Calculated properties

Compound  Space group  Case  Method  Calculated energy gap [eV]  experiment
ordered HfS₀.₂₅Se₁.₇₅  Cm  biaxially strained by +2.4% in the (100) plane  rev-vdW-DF2  0.43  -
SSeSn  Cc  +0.8% strain applied along the [010] axis  PBEsol  1.29  SSeSn (alloy, P-3m1): band gap = 1.59 eV (nanostructure, diffuse reflectance)
alpha-AlF₃  -  -  GW (G0W0 from PBEsol)  12.57  band gap = 11.0 eV (approximate value)
CaHf₂O₆Zn  P4/mmm  -  HSE06  1.27  -
O₃ScY  P6₃/mmc  -  GW (G0W0 from PBEsol)  5.39  O3ScY (phase not stated): band gap = 5.8 eV (film, co-sputtered on Ge)
F₂HfTe  P4/mmm  biaxially strained by +1% in the (001) plane  B3LYP  0.95  -
GaP  -  cell parameters taken from GaAs  B3LYP  1.93  GaP (F-43m): band gap = 2.24 eV (p-type)
ordered InCl₀.₂₅Br₀.₇₅  Cmmm  -  HSE06@PBE  1.64  -
Se₂Sr  I4/mmm  cell parameters taken from CaSe₂  LDA  0.00  -
Al₂CoIr  Fm3̄m  cell parameters taken from LiIrAl₂  r²SCAN  0.00  -
beta-BiI  C2/m  +1% uniaxial strain along [100]  LDA  0.48  BiI (C2/m): band gap = 0.14 eV (ARPES on cleaved)
GeO₃Ti  P4mm  -  mBJ  2.11  -
ordered Mg₀.₅Zn₀.₅O  P6̄m2  -  GW (G0W0 from PBEsol)  3.03  Mg0.5Zn0.5O (alloy): band gap = 4.5 eV (film, metastable solid solution)
CdPb₃Se₄  C2/m  -  PBE0@PBE  1.78  -
C₆Yb  P6₃/mmc  biaxially strained by -2.25% in the (0001) plane, cell otherwise fixed  PBEsol  0.00  unstrained C6Yb (P63/mmc): band gap = 0 eV (a metal, no gap)
NSc  Fm3̄m  cell parameters taken from NbN  AM05  0.00  unstrained NSc (Fm-3m): band gap = 0.9 eV